formula & symmetry & system & expt. & functional & remark & result \\
\hline
Ca2MnBr6 & P-31m & neutral Ar interstitial, 27-atom cell & - & r2SCAN+rVV10 & - & maximum host-atom displacement Δr$_{max}$ 0.190 angstrom \\
trigonal Na$_{3}$InCl$_{6}$ & P$\bar{3}$1c & point defect $\mathrm{Br_{Cl}}$, substituted fraction x = 1/24 & - & HSE06 & - & substitutional energy 0.39 eV \\
ordered SrPdSi$_{1.5}$Ge$_{1.5}$ & C2 & - & - & LDA & - & N(E) within ~0.4 eV of E$_{F}$ 0.346 states/eV per atom \\
cubic strontium titanate & Pm$\bar{3}$m & - & band gap 3.2 eV (cubic perovskite) & HSE06 & - & computed max. energy gap near E$_{F}$ 3.309 eV; computed highest occupied to lowest unoccupied eigenvalue gap 3.309 eV \\
Li$_{2}$PbGeCl$_{6}$ & R3 & - & - & PBEsol & - & cell volume per atom 23.3 Å^3/atom \\
ZrTi5 & P-62m & (10-10) surface, 8.9 Å film & - & BEEF-vdW & doubtful: it includes the strain energy of another functional's geometry & E$_{surf}$ 2.06 J m-2 \\
Ta5Ni8 & R-3m & - & - & vdW-DF3-opt2 & - & N(E) within ~0.4 eV of E$_{F}$ 0.774 states/eV per atom \\
KTlO$_{2}$ (potassium thallium oxide) & R$\bar{3}$m & (11$\bar{2}$0) surface plane, slab thickness = 8.6 Å & - & LDA & - & ionization potential 4.86 eV \\
AgCu$_{2}$MnSe$_{4}$ (silver copper manganese selenide) & I$\bar{4}$2m & point defect $\mathrm{Cd_{Ag}}$, substituted fraction x = 1/4 & - & PBEsol & - & N(E) within ~0.4 eV of E$_{F}$ 0.507 states/eV per atom; spin polarization around the Fermi energy 49.04 %; net magnetic moment of the simulation cell (spin only) 9.117 μB; highest spin moment of any atom 2.935 μB \\
intermetallic AuCu$_{6}$Sn$_{5}$ & P$\bar{6}$m2 & neutral point defect $\mathrm{Au_{Sn}}$ (site 3 of 3), 36-atom simulation cell, with respect to the elemental phases & - & HSE06 & doubtful: it includes the strain energy of another functional's geometry & ΔE$_{f}$ 0.40 eV \\
wolframite-type magnesium molybdate & - & point defect $\mathrm{Sc_{Mg}}$, substituted fraction x = 1/4 & - & TASK & - & net magnetic moment of the simulation cell (spin only) 0.999 μB; highest spin moment of any atom 0.528 μB \\
Pb6SSeTe4 & P1 & Sn substituting for Pb (next to 2 S and 4 Te), 1 in 18 & - & LDA & doubtful: it includes the strain energy of another functional's geometry & substitutional energy 0.27 eV \\
HfZr$_{2}$SnS$_{8}$ (hafnium zirconium tin sulfide) & P3m1 & point defect $\mathrm{Cl_{S}}$ (site 1 of 8), substituted fraction x = 1/24 & - & r2SCAN+D3(BJ) & - & a-axis length 3.667 angstrom; lattice constant c 23.52 angstrom; mean dopant–neighbour distance over the 3 closest atoms 2.745 angstrom; ΔV/V (per-atom volumes) 0.583 % \\
Cu$_{2}$HgGeS$_{3}$Te (010) surface & Cm & slab thickness = 11.9 Å & - & optB88-vdW & - & electron affinity χ 4.97 eV \\
intermetallic NbW$_{2}$Mo$_{4}$ (100) surface & Fmmm & slab thickness = 4.7 Å & - & HSE06 & - & computed energy gap 0.00 eV \\
Pt$_{3}$Te$_{2}$ (platinum telluride) & R32 & (10$\bar{1}$0) surface plane, slab thickness = 7.8 Å & - & r2SCAN & - & workfunction 4.74 eV \\
intermetallic Pd$_{7}$AuIn$_{4}$ & Cm & two widely spaced dopants & - & PBEsol & - & N(E) within ~0.4 eV of E$_{F}$ 0.347 states/eV per atom \\
AgSn2TeSe3 & R-3m & neutral Sn-on-Te antisite, 28-atom cell & - & PBEsol & - & average outward relaxation of the first-neighbor shell around the defect -0.086 angstrom; maximum host-atom displacement Δr$_{max}$ 0.244 angstrom \\
intermetallic Sc$_{6}$PtCu$_{5}$ (010) surface & Cmmm & slab thickness = 6.8 Å & - & rMS-RPBEl & - & N(E) within ~0.2 eV of E$_{F}$ 0.877 states/eV per atom \\
La$_{8}$SbAs$_{4}$S$_{3}$ & R$\bar{3}$m & - & - & MACE-MPA-0 (machine-learned potential) & - & Debye temperature (elastic) 277.2 K \\
AgCuF6 & P312 & neutral O interstitial, 24-atom cell, from the pure elements & - & HSE06 & doubtful: it includes the strain energy of another functional's geometry & ΔE$_{f}$ 2.60 eV \\
ordered Sc$_{2}$In$_{0.5}$Al$_{0.5}$ (11$\bar{2}$0) surface & P$\bar{6}$m2 & slab thickness = 4.9 Å & - & HSE06 & - & workfunction 3.56 eV \\
ordered Sn$_{0.5}$Si$_{3.5}$Ge$_{3}$C & Imm2 & neutral point defect $\mathrm{v_{Si}}$ (next to 2 C and 2 Ge), 32-atom simulation cell, with respect to the elemental phases & - & r2SCAN & - & ΔE$_{f}$ 0.24 eV \\
GaAl4PAs4 & Cm & - & - & PBEsol & - & computed minimum direct band gap 1.325 eV \\
molybdenum ditelluride & - & two-dimensional crystal & - & HSE06 & - & formation energy from the elements -0.33 eV/atom \\
intermetallic Pt$_{5}$Pd$_{3}$ (110) surface & P4/mmm & slab thickness = 7.8 Å & - & optB88-vdW & - & N(E) within ~0.2 eV of E$_{F}$ 1.768 states/eV per atom \\
Nb$_{2}$WAlC$_{2}$ (niobium tungsten aluminum carbide) & P6$_{3}$mc & point defect $\mathrm{Sn_{Al}}$, substituted fraction x = 1/8 & - & PBEsol & - & N(E) within ~0.4 eV of E$_{F}$ 0.420 states/eV per atom \\
CrTi$_{2}$Te$_{4}$ (chromium titanium telluride) & C2/m & - & - & LDA & - & net spin moment 0.43 μB per atom \\
intermetallic NbAu$_{2}$ & I4/mmm & neutral point defect $\mathrm{Au_{Nb}}$, periodic cell with 27 atoms & - & PBEsol & - & N(E) within ~0.4 eV of E$_{F}$ 0.666 states/eV per atom \\
intermetallic Co$_{4}$PdNi (11$\bar{2}$0) surface & P$\bar{6}$m2 & slab thickness = 3.8 Å & - & HSE06 & - & net spin moment 1.55 μB per atom \\
intermetallic MnCo & Pmma & - & - & r2SCAN+SOC & - & N(E) within ~0.2 eV of E$_{F}$ 0.847 states/eV per atom \\
SiO2 & R32 & - & SiO2 (P3221): volume 12.54 Å³/atom (diffraction) & r2SCAN & - & cell volume per atom 16.0 Å^3/atom \\